DFT results

LDA gives Mn3AlTe6 [Pm] a magnetic moment of 0.92 μ_B/atom.
BEEF-vdW gives NpAsTe [P4/nmm] ([001] axis strained uniaxially by +3%) a magnetic moment of 1.22 μ_B/atom.
GGA-PBEsol predicts that Au3Cr [Pm-3m] (ε_biax = -2% in the (001) plane) has a magnetic moment of 1.12 μ_B/atom.
GGA-PBEsol predicts that AlPtCoTi [F-43m] ([001] axis strained uniaxially by +2.4%) has a magnetic moment of 0.35 μ_B/atom.
r²SCAN predicts that AlMn5Pt6 [C2/m] (remark: not the ground state) has a magnetic moment of 1.81 μ_B/atom.
LDA (VWN) predicts that USbS [P4/nmm] has a magnetic moment of 0.82 μ_B/atom.
r²SCAN predicts that Mn3N2 [I4/mmm] (ε_biax = -1% in the (001) plane) (remark: not the ground state) has a magnetic moment of 1.77 μ_B/atom.
r²SCAN predicts that TmZnSn [P63/mmc] (on the lattice of TmZnAl) (remark: doubtful: the run may have ended in a false, metastable or unconverged electronic or spin state) has a magnetic moment of 0.50 μ_B/atom.
LAK predicts that Ce2AsCl2I [P4mm] has a magnetic moment of 0.33 μ_B/atom.
HSE predicts that CuAu3Re [C2/c] (keeping the MnAu3Cu lattice) has a magnetic moment of 0.52 μ_B/atom.
GGA-PBEsol predicts that GaMn2Ta [P4/mmm] ((001)-plane biaxial strain: +3.6%, cell clamped out of plane) has a magnetic moment of 0.54 μ_B/atom.
GGA-PBEsol gives ilmenite TiNiO3 a magnetic moment of 0.00 μ_B/atom. Measurements on TiNiO3 (R-3) find a saturation moment per atom of 0.446 μB (in a saturating field, 1.5 K, pulsed-field magnetisation).
GGA-PBEsol gives Ni2Co3Ru3 [Immm] a magnetic moment of 0.42 μ_B/atom.
optB88-vdW gives Fe4MnV [F-43m] (keeping the VMoFe4 lattice) (remark: doubtful) a magnetic moment of 1.71 μ_B/atom.
GGA-PBEsol predicts that ZrGdSb [I4/mmm] has a magnetic moment of 2.50 μ_B/atom.
GGA-PBEsol predicts that GaNi2Co [P4/mmm] (ε_biax = -3% in the (001) plane) has a magnetic moment of 0.42 μ_B/atom.
r²SCAN gives SnPtMn [F-43m] (keeping the UPtSn lattice) a magnetic moment of 1.44 μ_B/atom. In experiments on unstrained SnPtMn (F-43m), the saturation moment per atom is 1.17 μB (ground state).
N12 gives IrBaGeO6 [P312] (ε_biax = -1% in the (0001) plane) a magnetic moment of 0.29 μ_B/atom.
r²SCAN gives SmAsO4 [I41/a] (-0.8% biaxial strain in the (001) plane) a magnetic moment of 0.83 μ_B/atom.
r²SCAN gives PtCoMnV [Pmmm] (remark: doubtful) a magnetic moment of 0.70 μ_B/atom.
HSE predicts that C14H12CoN2O10 [P-1] (at 4 GPa) has a magnetic moment of 0.08 μ_B/atom.
PBEsol+SOC predicts that Sn3Pu [Pm-3m] (remark: not the ground state) has a magnetic moment of 1.20 μ_B/atom.
GGA-PBEsol gives ZnRhCa2O6 [C2/m] a magnetic moment of 0.26 μ_B/atom.
LDA gives NiPt2Mg [P4/mmm] (collinear AFM, moments changing sign from one (001) plane to the next) a magnetic moment of 0.00 μ_B/atom.
LDA predicts that Ir5FeV4 [P4/mmm] (remark: doubtful: the run may have ended in a false, metastable or unconverged electronic or spin state) has a magnetic moment of 0.00 μ_B/atom.
r²SCAN predicts that Ni6Fe6CoMn3 [I4mm] has a magnetic moment of 2.09 μ_B/atom.
SOGGA gives MnCuSr2O3Se [P4/nmm] a magnetic moment of 0.50 μ_B/atom.
r²SCAN predicts that Sn2TiMnLa [I-4m2] (remark: doubtful) has a magnetic moment of 0.43 μ_B/atom.
GGA-PBEsol gives AgCuNi12Zn2 [Cmmm] (ε_biax = -2.25% in the (001) plane) a magnetic moment of 0.29 μ_B/atom.
GGA-PBEsol gives RuCr3 [Cmcm] (remark: doubtful) a magnetic moment of 0.27 μ_B/atom.
r²SCAN predicts that PdCo4Mn [P3m1] has a magnetic moment of 1.84 μ_B/atom.
OFR2 predicts that MoRb2OCl5 [I4mm] ((110)-plane biaxial strain: +2%, cell clamped out of plane) has a magnetic moment of 0.11 μ_B/atom.